r2SCAN meta-GGA predicts that PrRhSi in #129 (at the lattice parameters of PrCoSi) has a calculated E_gap of 0.00 eV.
DFT-LDA predicts that Hg2Cd6S7Se in #156 (+1% (11-20) biaxial strain) has a calculated E_gap of 0.26 eV.
DFT (PBEsol) gives LaFe2C2 in #139 a calculated E_gap of 0.00 eV.
HSE06 hybrid DFT predicts that CdZn3SeTe3 in #38 has a calculated E_gap of 1.18 eV.
AM05 predicts that BaMg2Cd3 in #123 (at the lattice parameters of BaMg2Au3) has a calculated E_gap of 0.00 eV.
HSE06 hybrid DFT gives alpha-plumbic oxide in #60 (under uniaxial strain of -0.8% in the [100] direction) a calculated E_gap of 0.18 eV. In the lab, unstrained PbO2 (β, P42/mnm) shows an optical gap of 1.7 eV.
r²SCAN+rVV10 gives Pt2Ni3Pb4 in #156 (at the lattice parameters of Pt2Ni3Sn4) a calculated E_gap of 0.00 eV.
DFT (PBEsol) predicts that diiron carbide in #140 has a calculated E_gap of 0.00 eV.
r2SCAN meta-GGA gives BeCd3S4 in #121 (under uniaxial strain of +1% in the [110] direction) a calculated E_gap of 2.12 eV.
HISS predicts that Mo4Cu3 in #69 (uniaxial ε_[001] = +3.6%, ε⊥ = 0) has a calculated E_gap of 0.00 eV.
r2SCAN meta-GGA predicts that Mg4Mo2N in #139 has a calculated E_gap of 0.00 eV.
HSE06 hybrid DFT gives barium metasilicate in #166 ((0001) biaxial strain, ε∥ = +1.5%, ε⊥ = 0) a calculated E_gap of 4.97 eV.
WC gives indium(II) sulfide in #139 (at 0.5 gigapascals) (remark: doubtful: the gap is so narrow that the bands may be crossed or inverted) a calculated E_gap of 0.02 eV. In the lab, InS (Pnnm) at ambient pressure shows a band gap of 1.9 eV (single crystal, 300 K, optical measurements).
r2SCAN meta-GGA predicts that TlNiAlF6 in P312 has a calculated E_gap of 3.39 eV.
HSE12 predicts that elemental selenium in #20 (uniaxial ε_[010] = -3%, ε⊥ = 0) has a calculated E_gap of 1.69 eV. As measured, unstrained Se (gray, helical chains, P3121) has a band gap of 1.84 eV.
HSE06 hybrid DFT gives Mn5SeTe4 in #119 (remark: not the ground state) a calculated E_gap of 1.65 eV.
HISS predicts that PuPt2 in Fd-3m has a calculated E_gap of 0.00 eV. As measured, it has a band gap of 0 eV (MgCu2 type, metallic, no gap).
DFT (PBEsol) predicts that Co2PtNi in #38 has a calculated E_gap of 0.00 eV.
HSE06 hybrid DFT gives Zn2Al2SiGeO8F2 in #5 a calculated E_gap of 5.19 eV.
r2SCAN meta-GGA gives Hf4Mn in #87 (at the lattice parameters of Ta4Mn) a calculated E_gap of 0.00 eV.
MN12-SX predicts that CrSi in P213 has a calculated E_gap of 0.00 eV. In experiments on it, the band gap is 0 eV (metallic, no gap).
HSE06 hybrid DFT predicts that BaSiS3 in C2/m (on the lattice of BaSiSe3) has a calculated E_gap of 3.95 eV.
PBEsol+SOC gives TaV5Rh2 in #115 (+2% (001) biaxial strain) a calculated E_gap of 0.00 eV.
TM gives Ru3Si in Fm-3m a calculated E_gap of 0.00 eV.
HSE06+D3(BJ) predicts that C6H5ClN2O2 in Pc has a calculated E_gap of 2.24 eV.
GW (G₀W₀@r²SCAN) gives Na4GaCl5 in #12 a calculated E_gap of 5.89 eV.
HSE06 hybrid DFT gives ZrVCu2Sn4 in #99 a calculated E_gap of 0.00 eV.
DFT (PBEsol) predicts that Fe5Ru4Si3 in #44 has a calculated E_gap of 0.00 eV.
BEEF-vdW predicts that Fe5Al3 in #65 (uniaxial ε_[001] = +1.5%, ε⊥ = 0) has a calculated E_gap of 0.00 eV.
rSCAN predicts that CdPt2Al in #123 has a calculated E_gap of 0.00 eV.
AM05 gives Sc4Bi3Te in #65 a calculated E_gap of 0.00 eV.
HSE06 hybrid DFT gives W2MoSe4Te2 in #187 a calculated E_gap of 1.19 eV.